Experiment gives SrNdCuS3 (Pnma) a band gap of 1.94 eV (powder, diffuse reflectance). HSE06 gives SrNdCuS3 [Pnma] (remark: 4f levels left out) a calculated direct band gap of 2.07 eV and a calculated band-gap energy (incl. SOC) of 2.06 eV.

r2SCAN gives the (110) surface of MgRh2Sb [Fm-3m] a work function φ of 4.2 eV.

r2SCAN+rVV10 gives Sc5HfC4 [C2/m] a density of 4.86 g/cc, an energy above the lowest-energy combination of other phases of 25 meV atom⁻¹, an atomization energy per atom of 6.56 eV/atom and a D(E_F) of 0.19 per eV per atom.

r2SCAN+D4 gives Nb2SiTe4 [P-1] a bulk modulus K of 37 GPa.

r2SCAN gives a (120)-oriented MgCdZn2O4 surface [Pmn2_1] a surface energy per unit area of 1.2 J m⁻².

r2SCAN+rVV10 gives a (211)-oriented cubic pyrochlore Sc2Ge2O7 surface (remark: a learned potential puts a cut that couldn't be used 0.50 J/m² lower) a semilocal electron affinity χ = E_vac − E_C of 3.32 eV and an E_vac − E_VBM (semilocal DFT) of 7.59 eV.

DD-r2SCANH with spin-orbit coupling predicts that RbH2I3O9 [P1] has a DD-r²SCANH direct–fundamental gap difference E_g,dir − E_g of 0.00 eV.

r2SCAN predicts that NaGaCl4 [P212121] has an E_f of -1.6 eV/atom.

RPBE predicts that a (010)-oriented Sc2Ni2Pb surface [Cmmm] (remark: on the Sc side of (010), next to Ni and Sc) has a RPBE energy of H2 fragments coadsorbed on neighboring sites of -1.52 eV.

r2SCAN+U predicts that O′3-type Na3Co2SbO6 has an elastic shear modulus of 66 GPa and an elastic modulus (E) of 166 GPa.

r2SCAN gives SrCu5Al7 [Imm2] an average volume per atom of 15 Å3/atom.

HSE06 gives Ta2O5 [Pmmn] a net spin moment of 0.0 μB per atom.

PBEsol gives paramelaconite (Cu4O3) a net spin moment of 0.0 μB per atom.

r2SCAN predicts that V_Sn[0] in Ca3SnTe4 [R-3m] has a net moment change per monovacancy (ΔM_vac) of 0.00 Bohr magnetons.

r2SCAN gives a (210)-oriented BaMg11 surface [I4_1/amd] a surface energy per unit area of 0.7 J m⁻².

r2SCAN predicts that Ti4RuHg [P4/mmm] (remark: the magnetic order is undecided) has a maximum magnetic moment on an individual atom of 0.28 Bohr magnetons, a magnetisation μ_0M of 0.00 T, an absolute value of the spin polarization at E_F of 0.00 % and a magnetic energy difference ΔE = E_other − E_FM (lowest-energy other order) of 0.0 meV per magnetic atom.